DFT results

Crystal, Space group, Theory, Static ε_r, observed
Cd2TeSe, No. 122, r2SCAN and r2SCAN+rVV10, 10.3, -
Sr2GeO4, No. 33, r²SCAN, 12.6, -
MgSc2HfO6, No. 146, r²SCAN, 16.6, -
orthorhombic perovskite SrZrO3, No. 62, r²SCAN, 35.6, "static permittivity = 30 (ceramic, at 11 GHz)"
YSiTe3, P-31m, r2SCAN and r2SCAN+rVV10, 11.1, -
GeO2, Ima2, r²SCAN, 4.1, "GeO2 (P42/mnm): static permittivity = 14.5 (single crystal, in the basal plane, infrared reflectance)"
KHoBeF6, No. 11, r²SCAN, 7.0, -
Na3BiO4, No. 13, r²SCAN, 10.8, -